formula  space group  system  functional  remark  result  experimental value
B2NaO6Sb  R-3  element: Na  r2SCAN  -  binding energy of the most easily removed Na atom 6.11 eV; Na extraction potential at the weakest-binding occupied site 6.11 V; volume occupied by the most loosely bound sodium atom 3.9 Å³; change in total magnetic moment of the cell on removing one Na atom 1 μ_B  -
W  Pm-3n  -  PBE  -  ρ 18.63 g/cm³; ΔE vs. competing phases 90 meV per atom; cohesive energy of the solid 8.31 eV per atom; D(E_F) 0.34 per eV per atom  density 18.97 g/cm³ (β, cubic); W (Im-3m): cohesive energy 849.4 kJ/mol (atomisation enthalpy)
sinoite (N2OSi2)  -  -  r2SCAN  -  ρ 2.80 g/cm³; ΔE vs. competing phases -26 meV per atom; cohesive energy of the solid 6.18 eV per atom  density 2.84 g/cm³ (sinoite, calculated from X-ray cell)
TiAl2  I41/amd  -  r2SCAN  -  E_form -0.47 eV per atom  -
YPtBi  F-43m  -  HSE06  -  calculated bandgap 0.00 eV  -
NW  Pm-3m  -  r2SCAN  -  ρ 14.29 g/cm³; ΔE vs. competing phases -14 meV per atom; cohesive energy of the solid 6.86 eV per atom; D(E_F) 0.26 per eV per atom  NW (phase not stated): density 15940 kg/m³
BrCa2P  I4_1/amd  -  r2SCAN  -  atomic volume 26.7 Å³ per atom  -
Heusler GaNi2Zr  -  -  r2SCAN  -  atomic volume 13.9 Å³ per atom  volume 14.21 Å³/atom (diffraction)
Eu2BiO2  I4/mmm  -  r2SCAN  the magnetic order is undecided  net magnetic moment μ 2.51 Bohr magnetons per atom  -
CuSiTh  P6_3/mmc  (10-12) surface  r2SCAN  -  surface energy 1.41 J/m^2  -
ZnSe doped to 10^17.25 cm⁻³ with nitrogen and grown at 600 °C in 10^0 bar of hydrogen with the anion chemical potential a fraction 0 of the way from the anion-poor to the anion-rich limit  -  -  Ours   (r2SCAN)  -  log10 p (cm^-3) 16.30; log10 of the solubility limit in cm⁻³ 19.48; dopant supersaturation -0.394 eV  -
BaRu4Sc5  P4/nmm  (001) surface  r2SCAN  -  surface energy 0.32 J/m^2  -
ThOI2  P63/mmc  -  r2SCAN+rVV10  -  sliding energy barrier 1.17 meV Å⁻²; interlayer sliding barrier (at the harder gap if there are two) 1.17 meV Å⁻²  -
rock-salt LaS  Fm-3m  -  PBE  -  ρ 5.58 g/cm³; cohesive energy of the solid 5.82 eV per atom; D(E_F) 0.63 per eV per atom  density 5.75 g/cm³ (cubic), cohesive energy 281.16 kcal/mol
LaO4Ta  I4_1/a  element: O, temperature: 1200, vacancies: 2  PET-MAD corrected by r2SCAN, by classical dynamics  -  Arrhenius barrier E_act for O diffusion at a vacancy fraction of 2% on O sites, by MD with a DFT-corrected force field 0.48 eV  -
SrCaZnF6  Cmcm  -  r2SCAN  -  ρ 4.22 g/cm³; ΔE vs. competing phases 51 meV per atom; cohesive energy of the solid 4.82 eV per atom  -
Au2CaSc  Fm-3m  -  r2SCAN+rVV10  -  atomic volume 20.7 Å³ per atom  -
LiO3P  R3c  -  r2SCAN  -  atomic volume 7.2 Å³ per atom  LiO3P (P21/c): volume 11.91 Å³/atom (diffraction)
F6Li2Pt  P-31m  -  r2SCAN  -  net magnetic moment μ 0.00 Bohr magnetons per atom  -
F/Ge2/Br under 1% compressive strain at an electron sheet density of 1.25×10¹³ cm⁻²  -  -  VASP (PBE, rigid bands)  -  Stark shift of E_g 14 meV  -
Ru2SiTi  Fm-3m  -  r2SCAN  -  net magnetic moment μ 0.00 Bohr magnetons per atom  -
wurtzite-stannite Cu2GeHgS4  -  -  r2SCAN  -  ρ 5.51 g/cm³; ΔE vs. competing phases 1 meV per atom; cohesive energy of the solid 3.37 eV per atom  density 5.526 g/cm³ (wurtz-stannite, 300 K, X-ray)
3C-SiC:NV⁻ (1% C-13, 3.5% Si-29) at an applied strain of (+1, +1, 0)%  -  -  r2SCAN hyperfine tensors  -  average number of nuclear-spin memories per center 0.642  -
CeN  Fm-3m  (100) surface  PBE  -  surface energy 0.94 J/m^2  -
−2.5%-strained Si(111) with a mixed 2:1 H/F termination  -  -  PBEsol  -  reaction energy for surface grafting -0.276 eV per site  -
Hf3Mg3Pd2  P4/mmm  (001) surface  PET-MAD, on a structure that it relaxed and DFT didn't  -  H adsorption energy from a machine-learned potential (structure relaxed with the same potential) -0.16 eV; CO adsorption energy from relaxation with a machine-learned potential -1.22 eV; ΔE_ads(H) − ΔE_ads(CO) (MLIP energies, MLIP-relaxed geometry) 1.06 eV  -
CsPt4Ra  F-43m  -  r2SCAN+rVV10  -  ρ 14.58 g/cm³; ΔE vs. competing phases 55 meV per atom; cohesive energy of the solid 4.89 eV per atom; D(E_F) 0.31 per eV per atom  -
crystal of WS2 grown at anion share 0.6 and a temperature of 700 °C, with niobium doping of 10^19.2 per cm³  -  -  VASP (PBEsol with hybrid band edges)  -  log10 p (cm^-3) 17.96; dopant supersaturation -0.392 eV  -
TlGaS2  I4/mcm  -  G0W0@r2SCAN  -  calculated G0W0 band gap 1.73 eV  TlGaS2 (C2/c): band gap 2.45 eV (direct)
Be4P6N12S  I-43m  (211) surface  r2SCAN  may be polar  surface energy 2.12 J/m^2  -
BCsO2  C2  (100) surface  r2SCAN+rVV10  -  ionization energy 3.67 eV  -
Cl5Cs3Mg  I4/mcm  -  r2SCAN  -  net magnetic moment μ 0.00 Bohr magnetons per atom  -